DFT results

Within AM05, a ScCu$_2$N$_2$Cl(11$\bar{2}$0) slab in #187 (6.3-Å-thick slab) is found to have a density of states N(E) averaged over approximately E$_F$ ± 0.2 eV of 0.740 states/eV per atom.
Within PET-OMat-S (machine-learned potential), ordered In$_{0.5}$Ga$_{0.25}$Al$_{0.25}$Sb$_{0.5}$As$_{0.5}$ in #25 is found to have a cell volume per atom of 29.8 A^3/atom.
Within PBEsol, Tl$_2$ZnGeSe$_4$ in #121 is found to have an E$_{form}$ of -0.41 eV/atom.
Within PBEsol, the (111) surface of antifluorite Rb2Se in Fm-3m (13.8 Å film) is found to have an average distance from each atom to its closest neighbor of 3.436 Å, a film thickness (nucleus to nucleus) of 11.46 Å and a minimum nearest-neighbour distance of 3.433 Å.
The (11$\bar{2}$0) facet of beryllium tin arsenide BeSnAs$_2$ in #160 (8.0-Å-thick slab) was studied in LDA (remark: doubtful: it includes the strain energy of another functional's geometry), where its surface energy equals 0.79 J m-2.
Within PBE, a 2D sheet of W$_2$MoS$_4$Se$_2$ (remark: doubtful) is found to have an electron affinity of 4.14 eV.
Within PBE, the neutral Al vacancy (site 1 of 4) in Al$_4$N$_3$P in #6 (+1.5% biaxial epitaxial strain on (001) (ordered-phase indexing), 32-atom simulation cell) is found to have a largest displacement of a host atom of 0.556 Å.
Within rev-vdW-DF2, a 2D sheet of 1T-hafnium disulfide in #164 (1L) is found to have a calculated VBM–CBM gap of 1.28 eV. Experiment gives bulk HfS2 (P-3m1) a band gap of 2.02 eV (300 K, transmittance and thermoreflectance).
The (111) facet of PtIn$_2$ intermetallic in #225 (7.3-Å-thick slab) was studied in PET-OMAD-S (machine-learned potential), where its surface energy equals 0.82 J m-2.
Substitutional S on the Cl site in cesium silver yttrium chloride Cs$_2$AgYCl$_6$ in #139 (substituted fraction x = 1/18) was studied in PBE (remark: doubtful), where its total spin magnetic moment of the cell equals 0.111 Bohr magnetons and its largest atomic spin magnetic moment equals 0.238 Bohr magnetons.
Within PBEsol, the neutral Se vacancy (site 2 of 3) in a sheet of gallium selenide (periodic cell with 36 atoms) is found to have a thickness between the outermost atoms of 5.416 Å, an average outward movement of the atoms coordinating the defect site of -0.262 Å and a largest displacement of a host atom of 0.453 Å.
The neutral S vacancy (site 6 of 6) in magnesium cadmium zinc sulfide Mg$_2$CdZn$_3$S$_6$ in #156 (periodic cell with 36 atoms) was studied in PBE, where its calculated max. energy gap near E$_F$ equals 1.656 eV and its calculated electronic gap between occupied and empty levels equals 1.656 eV.